Calculations on Hf2CoNiSi2 (space group R3m) (+0.5% uniaxial strain along [0001]) with PBEsol yield a cell parameter a of 4.045 Å, a unit-cell parameter c of 19.90 Å, a D_calc of 9.377 g/cm3, a nearest-neighbor distance averaged over all atoms of 2.475 Å, a min. Ni–1NN distance of 2.481 Å and a longest Ni bond length in the first coordination shell of 2.503 Å.

Calculations on spinel Mg2SiO4 with PBE yield a cell parameter a of 8.142 Å, a D_calc of 3.463 g/cm3 and a nearest-neighbor distance averaged over all atoms of 1.796 Å. In experiments on it, a = 8.063 Å (diffraction) and the density is 3.559 g/cm³ (γ, ringwoodite, spinel, 298 K).

Calculations on orthorhombic ScInAlGaN4 (space group No. 74) (+0.8% biaxial strain in the (010) plane) with PBEsol yield a cell parameter a of 6.186 Å, a unit-cell parameter b of 6.199 Å, a unit-cell parameter c of 8.748 Å, a D_calc of 6.188 g/cm3, a nearest-neighbor distance averaged over all atoms of 2.138 Å and a min. In–1NN distance of 2.277 Å.

Calculations on TaNb4N5 (space group Amm2) (+0.75% biaxial strain in the (001) plane) with r2SCAN yield a cell parameter a of 2.901 Å, a unit-cell parameter b of 2.973 Å, a unit-cell parameter c of 25.44 Å, a D_calc of 9.424 g/cm3, a nearest-neighbor distance averaged over all atoms of 2.230 Å and a min. N–1NN distance of 2.212 Å.

With r2SCAN, we obtain for tetragonal InSnTe2 (space group No. 123) (+1% biaxial strain in the (001) plane) a cell parameter a of 4.510 Å, a unit-cell parameter c of 6.261 Å, a D_calc of 6.372 g/cm3, a nearest-neighbor distance averaged over all atoms of 3.131 Å, a min. Te–1NN distance of 3.131 Å and a longest Te bond length in the first coordination shell of 3.189 Å.

With PBE, we obtain for orthorhombic Si3CGe2 (space group No. 44) (+2% uniaxial strain along [010]) a cell parameter a of 3.638 Å, a unit-cell parameter b of 11.25 Å, a unit-cell parameter c of 5.165 Å, a D_calc of 3.794 g/cm3, a nearest-neighbor distance averaged over all atoms of 2.101 Å and a min. Ge–1NN distance of 2.373 Å.

With LDA, we obtain for Bi-I a cell parameter a of 4.502 Å, a unit-cell parameter c of 11.49 Å, a D_calc of 10.32 g/cm3, a nearest-neighbor distance averaged over all atoms of 3.064 Å, a min. Bi–1NN distance of 3.064 Å and a longest Bi bond length in the first coordination shell of 3.411 Å. When Bi (R-3m) is measured, a = 4.546, c = 11.862 Å (hexagonal axes, 298 K, asymmetric X-ray film method) and the density is 9.8 g/cm³ (native bismuth).

Calculations on tetragonal Ba2ZrS4 (space group No. 139) with PBEsol yield a cell parameter a of 4.934 Å, a unit-cell parameter c of 15.66 Å, a D_calc of 4.305 g/cm3, a nearest-neighbor distance averaged over all atoms of 2.662 Å, a min. Zr–1NN distance of 2.467 Å and a longest Zr bond length in the first coordination shell of 2.561 Å. In the lab, it shows a = 4.854, c = 15.911 Å (single crystal, 100 K, single-crystal X-ray diffraction).

Calculations on orthorhombic HfSnSiGeO8 (space group No. 44) with PBEsol yield a cell parameter a of 6.412 Å, a unit-cell parameter b of 6.517 Å, a unit-cell parameter c of 5.997 Å, a D_calc of 6.970 g/cm3 and a nearest-neighbor distance averaged over all atoms of 1.865 Å.

Calculations on orthorhombic Pt10HgPbSi2 (space group No. 47) (-1% biaxial strain in the (100) plane) with PBEsol yield a cell parameter a of 4.007 Å, a unit-cell parameter b of 7.089 Å, a unit-cell parameter c of 7.831 Å, a D_calc of 18.03 g/cm3, a nearest-neighbor distance averaged over all atoms of 2.538 Å and a min. Pt–1NN distance of 2.416 Å.

Calculations on trigonal AuCuSn2 (space group No. 164) with PBEsol yield a cell parameter a of 4.231 Å, a unit-cell parameter c of 5.234 Å, a D_calc of 10.19 g/cm3, a nearest-neighbor distance averaged over all atoms of 2.667 Å, a min. Sn–1NN distance of 2.718 Å and a longest Sn bond length in the first coordination shell of 2.828 Å. In the lab, AuCuSn2 (P-3m1) shows a = 4.26, c = 5.269 Å (single crystal, X-ray diffraction).

With PBEsol, we obtain for monoclinic W3Mo5N8 (space group No. 8) (+1% biaxial strain in the (001) plane) a cell parameter a of 9.948 Å, a unit-cell parameter b of 5.732 Å, a unit-cell parameter c of 5.627 Å, a D_calc of 11.83 g/cm3, a nearest-neighbor distance averaged over all atoms of 2.146 Å and a min. W–1NN distance of 2.110 Å.

Calculations on rhombohedral Li16TaNbP8O (space group No. 146) (+1% biaxial strain in the (0001) plane) with PBEsol yield a cell parameter a of 7.082 Å, a unit-cell parameter c of 29.66 Å, a D_calc of 2.509 g/cm3, a nearest-neighbor distance averaged over all atoms of 2.343 Å, a min. Nb–1NN distance of 2.355 Å and a longest Nb bond length in the first coordination shell of 2.370 Å.

With rev-vdW-DF2, we obtain for trigonal Pb2SnI6 (space group No. 156) (+1.5% biaxial strain in the (0001) plane) a cell parameter a of 4.605 Å, a unit-cell parameter c of 20.82 Å, a D_calc of 5.621 g/cm3, a nearest-neighbor distance averaged over all atoms of 3.243 Å, a min. Sn–1NN distance of 3.220 Å and a longest Sn bond length in the first coordination shell of 3.220 Å.

With PBEsol, we obtain for orthorhombic SnSi3O8 (space group No. 71) a cell parameter a of 5.661 Å, a unit-cell parameter b of 6.058 Å, a unit-cell parameter c of 6.256 Å, a D_calc of 5.123 g/cm3, a nearest-neighbor distance averaged over all atoms of 1.804 Å and a min. Si–1NN distance of 1.761 Å.

With PBE, we obtain for Mn3Ni3SbP2 (space group P-6) (-1.2% biaxial strain in the (0001) plane) a cell parameter a of 6.050 Å, a unit-cell parameter c of 3.583 Å, a D_calc of 7.668 g/cm3, a nearest-neighbor distance averaged over all atoms of 2.330 Å, a min. Sb–1NN distance of 2.417 Å and a longest Sb bond length in the first coordination shell of 2.738 Å.

With PBE+U, we obtain for MgGd2Pt9 (space group R3m) a cell parameter a of 5.376 Å and a unit-cell parameter c of 26.53 Å.

Calculations on trigonal HfTi4Se10 (space group No. 164) (+0.75% uniaxial strain along [1-100]) with PBE+D3(BJ) yield a cell parameter a of 3.552 Å, a unit-cell parameter c of 29.37 Å, a D_calc of 6.026 g/cm3, a nearest-neighbor distance averaged over all atoms of 2.568 Å, a min. Se–1NN distance of 2.551 Å and a longest Se bond length in the first coordination shell of 2.638 Å.

Calculations on TlMn7O12 (space group Im-3) with PBE+U yield a cell parameter a of 7.548 Å.

With PBEsol, we obtain for Lu2RhCoC2 (space group Pmmm) a cell parameter a of 3.554 Å, a unit-cell parameter b of 3.772 Å, a unit-cell parameter c of 6.435 Å, a D_calc of 10.31 g/cm3, a nearest-neighbor distance averaged over all atoms of 2.028 Å and a min. Lu–1NN distance of 2.420 Å.

Calculations on Ru5Pt (space group P-6m2) with PBE yield a cell parameter a of 2.735 Å, a unit-cell parameter c of 13.06 Å, a D_calc of 13.75 g/cm3, a nearest-neighbor distance averaged over all atoms of 2.642 Å, a min. Ru–1NN distance of 2.611 Å and a longest Ru bond length in the first coordination shell of 2.784 Å.

Calculations on monoclinic Fe2GaN (space group No. 4) (+3% biaxial strain in the (010) plane) with PBEsol yield a cell parameter a of 4.492 Å, a unit-cell parameter b of 4.514 Å, a unit-cell parameter c of 4.521 Å, a D_calc of 7.596 g/cm3, a nearest-neighbor distance averaged over all atoms of 1.932 Å and a min. Ga–1NN distance of 2.183 Å.

With PBE, we obtain for trigonal TaWCO (space group No. 156) a cell parameter a of 3.031 Å, a unit-cell parameter c of 6.476 Å, a D_calc of 12.66 g/cm3 and a nearest-neighbor distance averaged over all atoms of 2.049 Å.

Calculations on orthorhombic Eu2CrMnBi4 (space group No. 44) with PBE yield a cell parameter a of 4.532 Å, a unit-cell parameter b of 4.555 Å, a unit-cell parameter c of 21.76 Å, a D_calc of 9.219 g/cm3 and a nearest-neighbor distance averaged over all atoms of 3.075 Å.